Computed values

| crystal | space group | case | theory | remark | ω_max(Γ) [1/cm] | expt. |
|---|---|---|---|---|---|---|
| TiSi3C4 | P-4m2 | - | MACE-MPA-0 (machine-learned potential) | without LO-TO splitting | 727 | - |
| beta-Zr2N2S | - | +1.5% [1-100]/[11-20] shear strain | DFT (r2SCAN) | without LO-TO splitting | 647 | - |
| ErTlSe2 | No. 166 | - | PET-OMat-S (machine-learned potential) | without LO-TO splitting | 157 | - |
| rock-salt SrO | No. 225 | - | rigid-ion Morse (force field) | without LO-TO splitting | 298 | highest zone-centre phonon 224 cm⁻¹ |
| ZrTiO4 | I-4m2 | -1% biaxial strain in the (001) plane | DFT (r2SCAN) | without LO-TO splitting | 683 | unstrained ZrTiO4 (alloy, Pbcn): highest zone-centre phonon 799 cm⁻¹ (Raman spectroscopy) |
| B2 ScRu | No. 221 | uniaxial strain ε = +3% along [110] | DFT (PBE) | without LO-TO splitting | 214 | - |
| In4Ga3ScN8 | No. 6 | - | MACE-MPA-0 (machine-learned potential) | without LO-TO splitting | 636 | - |
| Al2S3 | No. 167 | - | PET-MAD-S 1.6 (machine-learned potential) | without LO-TO splitting | 425 | - |
| SiO2 | No. 19 | - | DFT (PBEsol) | without LO-TO splitting | 1184 | SiO2 (rutile (stishovite), P42/mnm): highest zone-centre phonon 967 cm⁻¹ (Raman scattering) |
| cubic perovskite SrSnO3 | - | - | DFT (PBEsol) | without LO-TO splitting | 691 | - |
| Sr2ZrNbO6 | No. 12 | - | SevenNet-0 (machine-learned potential) | without LO-TO splitting | 674 | - |
| GaBAsSb | No. 25 | - | DFT (PBE) | without LO-TO splitting | 546 | - |
| α-Ti | No. 194 | biaxially strained by -2.4% in the (0001) plane | SevenNet-0 (machine-learned potential) | without LO-TO splitting | 81 | - |
| ScGa2AlO6 | No. 146 | - | DFT (PBEsol) | without LO-TO splitting | 675 | - |
| MgY2S4 | No. 187 | - | PET-OMat-S (machine-learned potential) | without LO-TO splitting | 426 | - |
| Sc4InAlN6 | No. 8 | - | PET-OMAD-S (machine-learned potential) | without LO-TO splitting | 668 | - |
| SnSi3 | Fmm2 | -1.5% biaxial strain in the (010) plane | SevenNet-l3i5 (machine-learned potential) | without LO-TO splitting | 457 | - |
| YSeH | No. 187 | uniaxial strain ε = +2.4% along [11-20] | DFT (LDA) | without LO-TO splitting | 1132 | - |
| Si3P4 | No. 220 | - | DFT (LDA) | without LO-TO splitting | 499 | Si3P4 (P-43m): highest zone-centre phonon 494 cm⁻¹ (nanostructure, infrared absorption) |
| Ga8As7P | P3m1 | -2.4% biaxial strain in the (0001) plane | GFN1-xTB (tight binding) | without LO-TO splitting | 327 | - |
| YSc2N3 | P-3m1 | - | MACE-MPA-0 (machine-learned potential) | without LO-TO splitting | 626 | - |
| BaAgBi | No. 194 | under 1 GPa | optB88-vdW | without LO-TO splitting | 125 | - |
| Zr3GeO8 | No. 25 | - | MACE-MPA-0 (machine-learned potential) | without LO-TO splitting | 773 | - |
| ZrTa2 | No. 139 | uniaxial strain ε = -3% along [001] | EAM (force field) | without LO-TO splitting | 178 | - |